DFT results

We ran HSE06@PBE on the (001) surface of rock-salt CaO (Fm-3m) (14.3 Å film) and found that its computed electronic band gap is 4.34 eV. Experimentally, bulk CaO (Fm-3m) has a band gap of 7.0 eV.

When the (112̄0) facet of rhombohedral AsGa₅P₄ (R3m) (thickness t = 7.8 Å) is calculated with HSE06, the computed electronic band gap is 1.80 eV. In experiments on bulk GaP0.8As0.2 (alloy, F-43m), the band gap is 2.06 eV (polycrystal, indirect, photovoltaic and luminescence).

We ran MS2 on tetragonal AlAs₂Ga₂Sb (I4̄m2) and found that its computed electronic band gap is 0.53 eV.

We ran HSE06@PBE on rhombohedral sodium niobate (NaNbO₃) (R3c) and found that its computed electronic band gap is 4.72 eV. As measured, NaNbO3 (Pbcm) has a band gap of 3.48 eV.

We ran HSE06@PBE on the (0001) facet of beta-germanium nitride (thickness t = 7.8 Å) and found that its computed electronic band gap is 1.86 eV.

When monoclinic GeO₄Si (P2₁) is calculated with HSE06@PBE, the computed electronic band gap is 6.20 eV.

We ran revPBE on zinc-blende BP (F-43m) and found that its computed electronic band gap is 1.39 eV. When it is measured, the band gap is 2.0 eV (zinc blende).

When a slab model of the (100) surface of As₂Ga₅Sb₃ (film thickness ~8 Å, {110}-oriented with respect to the parent cubic axes) is calculated with HSE06, the computed electronic band gap is 1.35 eV.